DFT results

AlV4S8 (F-43m) by BLYP -> magnetic moment per atom 0.4 Bohr magnetons per atom
ferruccite (sodium fluoborate) by rVV10 -> a-axis lattice constant 6.784 Å, length of lattice vector b 6.140 Å, c 6.792 Å [experimental value: a = 6.842, b = 6.272, c = 6.795 Å (293 K, synchrotron powder XRD, on the paper's own axes)]
hexagonal EuAuSb (P63/mmc, no. 194) by r2SCAN+rVV10 -> average volume per atom 26 Å3/atom [experimental value: volume = 26.70 Å³/atom (diffraction)]
CsCl-type thallous iodide (Pm-3m, no. 221) by revTPSS -> a-axis lattice constant 4.199 Å [experimental value: a = 4.2 Å (CsCl type, 298 K)]
rutile (titania) by optB86b-vdW -> formation energy -3.2 eV per atom [experimental value: formation enthalpy = -942 kJ/mol (rutile, 298 K)]
orthorhombic MnGeO3 (manganese metagermanate) (Pbca, no. 61) by r2SCAN0 -> Debye temperature 462 K [experimental value: Debye temperature = 230 K (orthopyroxene (enstatite type), calorimetric, from heat capacity between 15.6 and 29 K)]
hexagonal praseodymium sesquioxide by BLYP -> formation energy -3.4 eV per atom [experimental value: formation enthalpy = -1833 kJ/mol (trigonal)]
vacancy-ordered double perovskite cesium hexabromotellurate (Fm-3m, no. 225) by r2SCAN+rVV10 -> formation energy -1.3 eV per atom
manganese germanium phosphide chalcopyrite by vdW-DF-cx -> a-axis lattice constant 5.490 Å, c 10.436 Å
PbCrO4 (P21/c) by LAK -> average volume per atom 15 Å3/atom [experimental value: volume = 14.67 Å³/atom (diffraction)]
argyrodite-type Ag7AsS6 by rev-vdW-DF2 -> a-axis lattice constant 10.479 Å [experimental value: a = 10.475 Å (diffraction)]
orthorhombic Cs2HgCl4 (caesium tetrachloromercurate) (Pnma, no. 62) by rev-vdW-DF2 -> average volume per atom 35 Å3/atom [experimental value: volume = 35.38 Å³/atom (diffraction)]
cubic CeAl2 (cerium dialuminide) (Fd-3m, no. 227) by revPBE+D3 -> C33 176 GPa, C44 44.3 GPa, C66 44.3 GPa
cubic cesium lead trichloride (Pm-3m, no. 221) by BEEF-vdW -> calculated electronic band gap 2.5 eV
cubic LaB6 (lanthanum hexaboride) (Pm-3m, no. 221) by vdW-DF-cx -> C33 476 GPa, C44 88.5 GPa, C66 88.5 GPa [experimental value: C44 = 90.1 GPa (single crystal, 300 K, sound velocity)]
auricupride (Cu3Au) by RPBE -> a-axis lattice constant 3.822 Å [experimental value: a = 3.746 Å (polycrystal, X-ray diffraction)]
spinel ZFO, on the r2SCAN+U structure by r2SCAN0 -> calculated electronic band gap 4.3 eV [experimental value: optical gap = 1.92 eV]
zircon-type erbium vanadate by SCAN -> rigidity modulus μ of the isotropic aggregate 56.5 GPa, aggregate Young's modulus 151 GPa, isotropic Poisson's ratio 0.337, C11 276 GPa, C12 59.5 GPa, C13 99.7 GPa [experimental value: C11 = 256.6 GPa (Brillouin scattering), C12 = 53 GPa (Brillouin scattering), C13 = 79 GPa (Brillouin scattering)]
orthorhombic TlHgCl3 (Pnma, no. 62) by HSE06, corrected for spin-orbit coupling -> calculated electronic band gap 4.0 eV [experimental value: band gap = 2.74 eV (single crystal, 292 K, optical absorption edge)]
orthorhombic CsSCN (caesium thiocyanate) (Pnma, no. 62) by r2SCANh -> calculated smallest valence-to-conduction band separation at the same k-point 5.47 eV
HgTe (F-43m) by revPBE -> formation energy -0.1 eV per atom [experimental value: formation enthalpy = -33.9 kJ/mol (298 K)]
filled skutterudite CeOs4P12 by RPBE -> a-axis lattice constant 8.155 Å [experimental value: a = 8.063 Å (filled skutterudite, LaFe4P12 type)]
vysotskite (palladium(II) sulfide) (P42/m, no. 84) by BEEF-vdW, with its ensemble's spread -> formation energy -0.3 eV per atom [experimental value: formation enthalpy = -75 kJ/mol (298 K, thermochemical tables)]
orthorhombic Os2Si3 (osmium sesquisilicide) (Pbcn, no. 60) by PBEsol -> a-axis lattice constant 11.136 Å, length of lattice vector b 8.967 Å, c 5.576 Å [experimental value: a = 11.094, b = 8.927, c = 5.551 Å (diffraction, on the paper's own axes)]
wurtz-stannite AgCd2GaS4, on the r2SCAN structure by G0W0@r2SCAN, plus r2SCAN's shift by spin-orbit coupling -> calculated electronic band gap 2.4 eV [experimental value: optical gap = 2.15 eV (orthorhombic, 300 K)]
rhombohedral K3B6O10Br (R3m, no. 160) by rVV10 -> average volume per atom 13 Å3/atom [experimental value: volume = 13.12 Å³/atom (296 K, diffraction)]
cubic Cr3Si (trichromium silicide) (Pm-3n, no. 223) by RPBE -> site-resolved spin magnetic moment of Cr 0.00 μ_B
tetragonal Li2EuGeS4 (I-42m, no. 121) by HSE06+D3 -> calculated smallest valence-to-conduction band separation at the same k-point 2.07 eV
CsGeB3O7 (Pna21) by vdW-DF-cx -> formation energy -2.3 eV per atom
triclinic La4Cu6MnS10 (P-1, no. 2) by LDA -> site-resolved spin magnetic moment of Mn 3.96 μ_B
wulfenite (lead(II) molybdate) by r2SCAN+D4 (remark: the highest polar mode's) -> frequency of the q = 0 transverse optical mode 768 cm⁻¹
LaPO4 (P21/c) by LDA -> C33 210 GPa, C44 49.6 GPa, C66 48.5 GPa